When B20 CoSi (No. 198) is calculated with PET-MAD-S 1.6 (machine-learned potential), the volume is 10.5 Å³/atom.

When CuCo6Ni5 (No. 156) is calculated with r2SCAN (remark: doubtful: it includes the strain energy of another functional's geometry), the formation energy is 0.00 eV/atom.

We ran r2SCAN+D3(BJ) on MoSeS (No. 164) (-0.8% biaxial strain in the (0001) plane) and found that its lattice constant a is 3.207 Å, its lattice constant c is 25.43 Å, its density is 6.070 g/cm³, its mean distance to the nearest neighbour is 2.459 Å, its shortest distance from S to its first shell of neighbours is 2.409 Å and its longest distance from S to its first shell of neighbours is 2.410 Å.

We ran PBEsol on ZrRuSi (P-62m) (+2% biaxial strain in the (11-20) plane) and found that its calculated band gap is 0.00 eV. As measured, unstrained ZrRuSi (Fe2P type, P-62m) has a band gap of 0 eV (a metal, no gap).

We ran PBEsol on AgLiCu2Te2 (No. 164) (on the lattice of NaLiCu2Te2) and found that its density of states within about 0.2 eV of the Fermi level is 0.123 states/eV per atom.

When a two-dimensional crystal of GeO (on the lattice of NiO) is calculated with SevenNet-0 (machine-learned potential), the lowest optical phonon at the zone centre (negative if imaginary) is -164.4 cm⁻¹.

We ran PET-MAD-S 1.6 (machine-learned potential) on RbYCdN2 (Ima2) and found that its volume is 24.5 Å³/atom.

When WMoS2Se2 (No. 187) (+1% uniaxial strain along [1-100]) is calculated with r2SCAN+D3(BJ), the volume is 19.3 Å³/atom.

When Pb2SSe (No. 123) (+2.4% biaxial strain in the (110) plane, other dimensions held) is calculated with HSE06, the calculated band gap is 0.66 eV. As measured, unstrained PbS0.5Se0.5 (alloy, Fm-3m) has a band gap of 0.33 eV (300 K).

When TiZrCN (No. 123) (+3% uniaxial strain along [100], other dimensions held) is calculated with r2SCAN, the density of states within about 0.2 eV of the Fermi level is 0.327 states/eV per atom, the mean Fermi velocity is 6.253 10⁵ m/s, the energy relative to the unstrained cell is 13.76 meV/atom and the uniaxial stress, positive in tension is 12.85 GPa.

We ran r2SCAN on CdI2-type GeS2 (remark: doubtful: it includes the strain energy of another functional's geometry) and found that its formation energy is -0.29 eV/atom. Experimentally, GeS2 (phase not stated) has a formation enthalpy of -125.4 kJ/mol (298 K).

We ran PET-MAD-S 1.6 (machine-learned potential) on PtZnSe2 (No. 12) and found that its shear modulus (Hill average) is 19.51 GPa, its Young's modulus (Hill average) is 52.25 GPa, its Poisson's ratio (Hill average) is 0.339, its longitudinal speed of sound in a polycrystal is 3.079 km/s, its transverse speed of sound in a polycrystal is 1.521 km/s and its elastic Debye temperature is 185.5 K.

When WReO6 (No. 123) (+3% uniaxial strain along [001]) is calculated with AM05, the density of states within about 0.2 eV of the Fermi level is 0.167 states/eV per atom, the energy relative to the unstrained cell is 22.76 meV/atom and the uniaxial stress, positive in tension is 16.96 GPa.

We ran PBE on CuGaSi (No. 216) (on the lattice of AgGaSi) (remark: without LO-TO splitting) and found that its highest zone-center phonon frequency is 190 cm-1.

When LaTa3O9 (No. 12) (+2% uniaxial strain along [010], other dimensions held) is calculated with PBE0@PBE, the calculated smallest direct gap is 4.979 eV.

We ran BLYP on ZrSi2O6 (C222) (at 4 GPa) and found that its volume is 17.1 Å³/atom.